First-principles data

When Cs4LiFeBr8 (P4/mmm, no. 123) ((001)-plane biaxial strain: +1.5%) is calculated with PET-OMat-S (machine-learned potential), the E_strain is 0.965 meV atom⁻¹ and the avg. in-plane stress (+ = tension) is 0.197 GPa.
Experiment gives SiO2 (P42/mnm) an optical gap of 8.75 eV (single crystal, 290 K, optical absorption threshold). When stishovite (SiO2) is calculated with PBE+D3(BJ), the calculated direct gap Eg,dir is 5.380 eV.
When TlInI2 (P4/mmm) is calculated with DFT (PBEsol), the electron band mass is 0.27 mₑ.
We ran DFT (PBEsol) on rock salt TaC (Fm-3m, no. 225) ((110)-plane biaxial strain: +2.25%) and found that its DOS near EF (about ±0.2 eV) is 0.320 states/eV per atom, its average Fermi velocity is 9.283 10⁵ m/s and its avg. in-plane stress (+ = tension) is 14.15 GPa.